Simulation summary

Compound, Symmetry, System, expt., Functional, Remark, Result
BeTa₂B, P2₁/m, -, -, r²SCAN, -, ΔEf -0.6 eV/atom
Bi₂Se₂S, Pnma, -, -, r²SCAN+rVV10, -, ΔEf -0.4 eV/atom
HgZn₈Fe₃P₈O₃₂, P1̄, -, -, r²SCAN+U, -, bulk modulus B0 115 GPa
SnCuLa₃S₇, P6₃, -, "density = 4.922 g/cm³ (hexagonal, calculated from X-ray cell)", r²SCAN, -, mass density 4.81 g/cm^3; energy above the lowest-energy combination of other phases -34 meV per atom; energy of cohesion 5.08 eV/atom
Ru₂LaGe₂, I4/mmm, -, -, r²SCAN, -, elongation ratio of the Wulff shape 1; Wulff shape flatness 1.57; largest {hkl} Wulff area fraction 34.8 %; weighted surface energy γ̄ (Wulff shape) 1.55 J m⁻²; nanoparticle formation energy (size 5 nm) -0.503 eV/atom; particle sphericity from the Wulff construction 0.93
SnInCuS₄, I4̄, -, "SnInCuS4 (cubic, Fd-3m): density = 4.906 g/cm³ (calculated from X-ray cell)", r²SCAN+rVV10, -, mass density 4.36 g/cm^3; energy above the lowest-energy combination of other phases 65 meV per atom; energy of cohesion 3.77 eV/atom
Co₂N (dicobalt nitride), Pnnm, NM calculation, Co2N (Pnnm): density = 7.66 g/cm³ (X-ray density), r²SCAN, -, mass density 8.21 g/cm^3; energy of cohesion 4.54 eV/atom; DOS at EF 0.833 per eV per atom
Ba2InO3F, P4/nmm, "(100) surface, atoms: as cut", -, band alignment in G0W0 (on r²SCAN's bands), -, G0W0 ionization potential 5.06 eV; depth of the G0W0 quasiparticle conduction band edge below the vacuum level 0.74 eV
MgBe15Te8S8, C2, -, -, r²SCANh, -, calculated band gap including spin-orbit coupling 2.99 eV; mass density 4.00 g/cm^3; energy above the lowest-energy combination of other phases 95 meV per atom
YNi3P2, C2/m, -, -, r²SCAN, -, modulus of rigidity 86 GPa; E 220 GPa
Nb₈Ti₃HfZn₄Pb₁₆O₄₈, Cm, -, -, G0W0 with spin-orbit coupling, -, calculated electronic band gap 3.1 eV
2H-SiC, P63mc, In on Si's site, -, "the study of a defect (r²SCAN, against HSE06's band edges, with one trapped carrier's self-interaction removed)", -, defect formation enthalpy at mid-gap EF under the growth conditions most favourable to the defect 3.05 eV
Co₃Ca₂O₈, C2/m, -, -, GGA-PBEsol, -, mass density 4.50 g/cm^3; energy above the lowest-energy combination of other phases -6 meV per atom
SnHgK₂Te₄, I4̄2m, -, -, HSE06, -, calculated minimum vertical gap between the valence and conduction bands 1.37 eV; calculated band gap including spin-orbit coupling 0.94 eV
Co₉NbTa₂, R3̄m, -, -, r²SCAN, -, cell volume per atom 12 Å3/atom
GaLi₃GeO₅, Pna2₁, -, -, HSE06, -, calculated electronic band gap 5.3 eV
Sm3BiO6, Ia-3, -, -, r²SCAN, 4f moments left out, net magnetic moment μ 0.0 μB/atom
(112̄0) Al₃PtPa₂ surface, P6₃/mmc, -, -, r²SCAN, -, surface energy σ 1.7 J m⁻²
Sn₂Cd₂SbP₃, C2, -, -, r²SCAN+rVV10, -, modulus of rigidity 27 GPa; E 72 GPa
CuYTe₂, P3m1, neutral missing Cu atom (VCu), -, r²SCAN+rVV10, -, M_tot(with vacancy) − M_tot(pristine) 0.00 Bohr magnetons
Nb2SnC MAX phase, P63/mmc, (0001) surface, -, r²SCAN, -, r²SCAN adsorption energy of F -2.352 eV
PdBa₃NaO₆, R3̄c, -, -, r²SCAN, -, calculated electronic band gap 0.0 eV
GaV3O9, C2/c, -, -, r²SCAN+U, -, modulus of rigidity 30 GPa; E 74 GPa
(111) Ga₄Co₅Fe surface, P4/mmm, -, -, r²SCAN, -, surface energy σ 1.9 J m⁻²
Sr₄LiSi₄N₈F, P4nc, -, -, r²SCAN, -, net magnetic moment μ 0.0 μB/atom
(201) Bi₂La₂Ca surface, P4/mbm, -, -, r²SCAN+rVV10, -, surface energy σ 0.9 J m⁻²
TlHgCl3, Pnma, -, "band gap = 2.74 eV (single crystal, 292 K, optical absorption edge)", HSE06+D3, -, calculated electronic band gap 3.8 eV
In6TeO12, R-3, -, -, r²SCAN, -, self-trapped hole level depth 1.18 eV; self-trapping energy for holes 0.43 eV; O-centered hole polaron level depth 1.18 eV
B20 NiSi, P213, "(110) surface, no spin", -, GGA-PBEsol, -, surface energy σ 1.2 J m⁻²
Fe₃Si (triiron silicide), Fm3̄m, (110) facet, -, r²SCAN, -, r²SCAN adsorption energy of O -0.98 eV; r²SCAN adsorption energy of N -0.94 eV; E_ads(N) − E_ads(O) (r2SCAN) 0.036 eV
InBiS₂, P2₁/m, neutral missing Bi atom (VBi), -, r²SCAN, -, M_tot(with vacancy) − M_tot(pristine) 0.00 Bohr magnetons
Ir₃RhCs₁₂F₂₈, Immm, -, -, r²SCAN, -, ΔEf -2.5 eV/atom